First-principles data

Compound, Symmetry, Case, measured, Theory, Remark, Result
SnB2TiO6, R-3, -, -, DFT-r2SCAN, -, cell parameter a 4.898 angstrom; length of lattice vector c 16.07 angstrom
α-NiMoO4, "C2/m, #12", "Sb replacing Ni (site 2 of 2), site fraction 1/4", undoped NiMoO4 (C2/m): band gap = 2.2 eV, DFT-r2SCAN, -, calculated largest spacing between adjacent energy levels near the Fermi level 1.211 eV; calculated highest occupied to lowest unoccupied eigenvalue gap 0.000 eV
monoclinic Hf3VS2Se6, "Cm, #8", "2D sheet, 1-layer-thick film", -, r2SCAN+D3(BJ)-ATM, doubtful: it includes the strain energy of another functional's geometry, formation enthalpy -1.35 eV/atom
tetragonal Cs2PdI2Cl4(1 0 0) surface, "I4/mmm, #139", 4.0 Å thin film, -, PET-OMat-S (machine-learned potential), -, surface energy γ 0.10 J/m^2
trigonal ZrSn2Se6, "P-3m1, #164", "neutral Zr vacancy, 36-atom host supercell", -, RS-DDH, -, calculated largest spacing between adjacent energy levels near the Fermi level 0.406 eV; calculated highest occupied to lowest unoccupied eigenvalue gap 0.063 eV
Li2FeSiO4, Pmn21, "Cu substituting for Fe, 1 in 4", -, optB88-vdW, doubtful: it includes the strain energy of another functional's geometry, ΔE_sub 0.19 eV
tetragonal ordered HgS0.25Se0.25Te0.5, "I-42m, #121", "neutral Te vacancy, 32-site supercell, all Δμ = 0 relative to the elemental phases", -, r2SCAN+D3(BJ), -, ΔEf 2.36 eV
cubic ordered KI0.75Cl0.25, "Pm-3m, #221", -, -, DFT-r2SCAN, -, hole effective mass (harmonic mean over directions) 1.157 m_0; G_Hill 7.15 GPa; Young's modulus (Voigt–Reuss–Hill average) 18.18 GPa; enthalpy of mixing ΔH_mix from the Fm-3m end members KCl and KI 36.74 meV atom⁻¹; Poisson's ratio from the Hill-averaged bulk and shear moduli 0.271; vL (polycrystal) 2.831 km s⁻¹
Pd6Al5, Immm, "(001) surface, 19.3 Å film", -, DFT-r2SCAN, -, surface energy γ 1.38 J/m^2
rhombohedral ordered In0.2Al0.8As0.8Sb0.2(11-20) surface, "R3m, #160", 8.3 Å thin film, -, rev-vdW-DF2, -, ionization energy 5.29 eV
tetragonal Ba4Mg5La(1 1 0) surface, "P4/mmm, #123", 5.9 Å thin film, -, DFT-PBEsol, doubtful, electronic density of states near the Fermi level (within about 0.2 eV) 1.246 states/eV per atom
ZrS3, P21/m, "sheet, 1 layer", -, r2SCAN+D3(BJ)-ATM, -, cleaving energy 0.29 J/m^2
orthorhombic KGaSb4, "Pnma, #62", "neutral Sb vacancy (site 3 of 4), 48-site supercell, all Δμ = 0 relative to the elemental phases", -, WC, doubtful: it includes the strain energy of another functional's geometry, ΔEf 1.40 eV
Sn4HfZr3S12, Pm, -, -, DFT-PBEsol, -, hole effective mass (harmonic mean over directions) 0.617 m_0; enthalpy of mixing ΔH_mix from the Pnma end members SnZrS3 and SnHfS3 0.090 meV atom⁻¹
hexagonal LuCo3B2, "P6/mmm, #191", -, "a = 4.959, c = 3.035 Å (diffraction)", DFT-r2SCAN, -, cell parameter a 4.934 angstrom; length of lattice vector c 2.956 angstrom
tetragonal Y2SiSe(0 0 1) surface, "I41/amd, #141", 8.6 Å thin film, -, HISS, -, calculated bandgap energy 0.00 eV